Zr4NbN5 (space group R-3m) was studied in DFT (LDA) (remark: doubtful: it includes the strain energy of another functional's geometry), where its heat of formation equals -2.01 eV per atom.
HfO2 (space group P42/nmc) (-2% uniaxial strain along [001]) was studied in DFT-PBEsol, where its average strain perpendicular to the loading direction equals 0.232 %.
Within DFT-PBE, MnVAs2Br2 (space group Pm) (at 1.5 GPa) is found to have a D(E) averaged from about 0.2 eV below to about 0.2 eV above EF of 0.480 states/eV per atom, a spin polarization near the Fermi level of -9.87 % and a maximum spin magnetic moment on a single atom of 2.685 μB.
CuAg₅Ge₂ (space group Pmm2, no. 25) was studied in MACE-MPA-0 (machine-learned potential), where its heat of formation equals 0.11 eV per atom.
Within DFT-PBE, ZrHfCo₄Si₄ (space group Cmmm, no. 65) (at p = 5 GPa) is found to have a d_max from Zr to its first coordination shell of 3.031 angstrom and a change in cell volume of -2.477 %.
SnZrSr₂O₆ (space group I4/m, no. 87) was studied in rigid-ion Morse (force field), where its min. optical phonon freq. at Γ (imag. as negative) equals -45.31 cm^-1.
Within DFT-PBEsol, Cd3ZnS4 (space group Pm) (+0.5% biaxial strain in the (001) plane) is found to have a calculated Eg^dir of 1.123 eV.
Within DFT-PBE, thortveitite-type Mg₂As₂O₇ is found to have a cell volume per atom of 12.4 A^3/atom. In the lab, it shows a volume of 11.77 Å³/atom (diffraction).
ZnGeCSe (space group I2₁2₁2₁, no. 24) was studied in WC, where its cell volume per atom equals 16.9 A^3/atom.
AlN was studied in PBEsol0, where its calculated Eg equals 6.07 eV. Measurements on it find a band gap of 6.3 eV (2H wurtzite, direct).
Nb₂HfN₃ (space group P-3m1, no. 164) was studied in DFT (LDA), where its D(E) averaged from about 0.2 eV below to about 0.2 eV above EF equals 0.423 states/eV per atom.
Within DFT-PBEsol, VTaH (space group Cm, no. 8) (under biaxial strain of -3% in the (001) plane) is found to have a d_max from H to its first coordination shell of 1.920 angstrom and a strain perpendicular to the (001) plane of 3.776 %.
Ga4Al2N3P3 (space group Cm) (-3% biaxial strain in the (100) plane) was studied in DFT-PBE, where its D(E) averaged from about 0.4 eV below to about 0.4 eV above EF equals 0.030 states/eV per atom.
Sn₃N₄ (space group P31c, no. 159) was studied in PW91, where its electron effective mass equals 0.10 m_0.
Within AM05, GaP (space group R-3m, no. 166) (under biaxial strain of +1% in the (11-20) plane) is found to have a strain energy Es of 2.280 meV per atom and a mean biaxial stress (tension positive) of 1.728 GPa.
Within DFT (LDA), 3R-MoS2 (space group R3m) (+2.25% biaxial strain in the (0001) plane) is found to have a min. optical phonon freq. at Γ (imag. as negative) of 288.2 cm^-1.
Al₂LuLaO₆ (space group R32, no. 155) (under biaxial strain of -1.2% in the (0001) plane) was studied in DFT-PBEsol, where its cell volume per atom equals 10.1 A^3/atom.
Within PET-OMat-S (machine-learned potential), Mo₃WN₄ (space group C2/m, no. 12) ([010] axis strained uniaxially by +3%) is found to have a cell volume per atom of 10.2 A^3/atom.
Within PBE0@PBE, hexagonal GeO₂ (under biaxial strain of +0.75% in the (11-20) plane) is found to have a calculated Eg of 5.80 eV. Measurements on unstrained GeO2 (hexagonal, quartz type, P3121) find a band gap of 6.6 eV.
In2Ga2SeTe3 (space group Fmm2) was studied in SevenNet-l3i5 (machine-learned potential), where its heat of formation equals -0.35 eV per atom.
AlAs (constrained to the AlP lattice) was studied in DFT (LDA), where its mean electronic dielectric constant ε∞ equals 9.030, its directionally averaged long-wavelength refractive index equals 3.005 and its double refraction (ne − no) equals 0.000. When unstrained AlAs (F-43m) is measured, the refractive index is 3.11 (at 633 nm). When unstrained AlAs (sphalerite, F-43m) is measured, the electronic permittivity is 8.16 (extrapolated to high frequency).
Pb2SSe (space group R-3m) was studied in SevenNet-l3i5 (machine-learned potential), where its heat of formation equals -0.55 eV per atom.
SnSiO₄ (space group P-42₁m, no. 113) was studied in MACE-MPA-0 (machine-learned potential), where its cell volume per atom equals 10.2 A^3/atom.
A nanosheet of Bi₂Se₃ was studied in DFT (LDA) (remark: without LO-TO splitting), where its highest Γ-point phonon frequency equals 187 cm^-1.
Al₂GaInO₆ (space group R3, no. 146) was studied in MACE-MPA-0+D3(BJ) (machine-learned potential) (remark: without LO-TO splitting), where its highest Γ-point phonon frequency equals 693 cm^-1.
Within DFT-PBEsol, MnCoNiAl (space group P4mm) is found to have a net magnetization of 1.13 Bohr magnetons per atom. Experimentally, MnCoNiAl (alloy, Pm-3m) has a saturation moment per atom of 1.17 μB (0 K, VSM at 1.5 T).
Within optB86b-vdW, a nanosheet of MoWVS₆ is found to have a D(E) averaged from about 0.2 eV below to about 0.2 eV above EF of 0.459 states/eV per atom.
ZrHfS₂Se₂ (space group P3m1, no. 156) (under biaxial strain of +1.2% in the (0001) plane) was studied in PBE+D3(BJ), where its unit-cell edge length a equals 3.715 angstrom, its c equals 11.74 angstrom, its ρ_calc equals 5.820 g cm⁻³, its average nearest-neighbor distance ⟨dNN⟩ equals 2.597 angstrom, its smallest first-neighbour distance of zirconium equals 2.557 angstrom and its d_max from Zr to its first coordination shell equals 2.698 angstrom.
Within DFT-PBE, Al₃PAsSb (space group P3m1, no. 156) (at p = 6 GPa) is found to have a calculated Eg of 0.28 eV.
Within DFT-PBEsol, alpha-quartz SiO₂ is found to have a heat of formation of -2.86 eV per atom. Measurements on SiO2 (P3221) find a formation enthalpy of -3.147 eV/atom (298 K, Kubaschewski thermochemical tables).
PbBr₂ (space group Cmce, no. 64) (under biaxial strain of -1% in the (001) plane) was studied in DFT (LDA) (remark: without LO-TO splitting), where its highest Γ-point phonon frequency equals 158 cm^-1.
Al₄SbAs₃ (space group P3m1, no. 156) was studied in PET-OMat-S (machine-learned potential), where its cell volume per atom equals 25.1 A^3/atom.